DFT results

Q: What does HSE06 give for a MgZnTe2(110) slab [I-42d] (11.1-Å-thick slab)?
A: The calculated smallest direct gap is 2.942 eV.

Q: What does HISS+SOC give for a HgAlSCl(11-20) slab [P3m1] (3.6-Å-thick slab)?
A: The calculated smallest direct gap is 3.433 eV.

Q: What does HSE06 give for the (110) surface of half-Heusler TiRhSb [F-43m] (6.4 Å film)?
A: The calculated smallest direct gap is 0.454 eV.

Task: estimate the HSE12s result for Cs2SrZn2Se4 [C2/m].
Answer: calculated smallest direct gap 2.837 eV

Task: estimate the HISS result for a RbAgC2(110) slab [P4/mmm] (18.9-Å-thick slab).
Answer: calculated smallest direct gap 3.920 eV

Q: What does HSE06 give for the (010) surface of Bi4S3Se3 [Pmc21] (11.5 Å film)?
A: The calculated smallest direct gap is 2.150 eV.

Task: estimate the HSE06 result for a Cs2NH5(010) slab [Cm] (10.9-Å-thick slab).
Answer: calculated smallest direct gap 3.147 eV

Task: estimate the LDA result for InPS2Se2 [C2].
Answer: calculated smallest direct gap 1.744 eV

Task: estimate the HSE06 result for an In5P2As3(100) slab [C2] (14.2-Å-thick slab).
Answer: calculated smallest direct gap 1.377 eV
Experiment gives In5P2As3 (alloy, F-43m) a band gap of 0.79 eV (film, 77 K, photoluminescence).

Q: What does HISS give for the (001) surface of NaAg2Cl3 [I4/mmm] (16.4 Å film)?
A: The calculated smallest direct gap is 4.926 eV.

Task: estimate the HSE06 result for Cd2Zn2Se3Te [R3m].
Answer: calculated smallest direct gap 1.316 eV

Task: estimate the PBEsol result for a Li2Ba2ZrS5(010) slab [C2/m] (4.0-Å-thick slab).
Answer: calculated smallest direct gap 2.457 eV

Task: estimate the rVV10 result for a sheet of YBr3 [R-3] (4 layers).
Answer: calculated smallest direct gap 3.806 eV

Q: What does LDA give for a MgPb4S2Se3(11-20) slab [R3m] (8.3-Å-thick slab) (remark: doubtful: the cells may differ in a second way, such as a distortion that only some of them made, so their differences needn't come from the stated change)?
A: The calculated smallest direct gap is 1.516 eV.

Task: estimate the r2SCAN+D4 result for the (100) surface of Cd4ZnTe5 [I-4] (10.1 Å film).
Answer: calculated smallest direct gap 1.446 eV
When Cd0.8Zn0.2Te (alloy, F-43m) is measured, the optical gap is 1.57 eV (300 K, transmission cut-on energy, optical transmission).

Task: estimate the PBEsol result for a CaAg2Se2(11-20) slab [P-3m1] (6.4-Å-thick slab).
Answer: calculated smallest direct gap 0.978 eV

Q: What does HISS give for an ilmenite MgTiO3(10-11) slab (16.7-Å-thick slab)?
A: The calculated smallest direct gap is 5.966 eV.
As measured, bulk MgTiO3 (geikielite, R-3) has a band gap of 3.7 eV.

Q: What does GW (G₀W₀@PBEsol) give for an Al3PAs2(100) slab [I-4m2] (6.0-Å-thick slab)?
A: The calculated smallest direct gap is 1.653 eV.

Q: What does SG4 give for a Ba2Cu2O3(100) slab [C2/m] (6.5-Å-thick slab)?
A: The calculated smallest direct gap is 1.637 eV.

Task: estimate the r2SCAN result for a CsGeSbBr6(11-20) slab [P312] (10.8-Å-thick slab).
Answer: calculated smallest direct gap 2.645 eV

Q: What does r2SCAN give for the (110) surface of KNa2Sb [Fm-3m] (8.2 Å film)?
A: The calculated smallest direct gap is 0.627 eV.
Experimentally, KNa2Sb (cubic, Fm-3m) has a band gap of 1.0 eV (p-type photocathode).

Task: estimate the HISS result for YAgOSe [R-3m].
Answer: calculated smallest direct gap 2.050 eV and hole mass (harmonic mean over directions) 0.728 m_e

Q: What does HSE06 give for the (11-20) surface of CsK2At3 [P-3m1] (10.4 Å film)?
A: The calculated smallest direct gap is 3.700 eV.

Task: estimate the HSE06 result for the (100) surface of CsNaTe [P4/nmm] (13.1 Å film).
Answer: calculated smallest direct gap 2.528 eV

Q: What does HISS give for a Be2Zn3SSe4(100) slab [I-4m2] (5.7-Å-thick slab)?
A: The calculated smallest direct gap is 3.531 eV.

Q: What does HISS+SOC give for the (11-20) surface of CaLa2ZrO6 [R-3] (11.9 Å film)?
A: The calculated smallest direct gap is 5.479 eV.

Q: What does HSE06 give for InSbS4 [P2/m]?
A: The calculated smallest direct gap is 1.517 eV.

Q: What does HSE12 give for an Al2BAs3(010) slab [Imm2] (22.8-Å-thick slab)?
A: The calculated smallest direct gap is 1.735 eV.

Q: What does HISS+SOC give for a wolframite-type GaNbO4(010) slab (11.1-Å-thick slab)?
A: The calculated smallest direct gap is 5.196 eV.

Q: What does HISS give for a NaGeP(10-10) slab [P63mc] (12.5-Å-thick slab)?
A: The calculated smallest direct gap is 1.285 eV.

Task: estimate the HSE06 result for a La2AsSb(11-20) slab [P63/mmc] (8.8-Å-thick slab).
Answer: calculated smallest direct gap 0.675 eV

Q: What does r2SCAN give for the (11-20) surface of LiGeBiTe3 [P3m1] (6.4 Å film)?
A: The calculated smallest direct gap is 0.862 eV.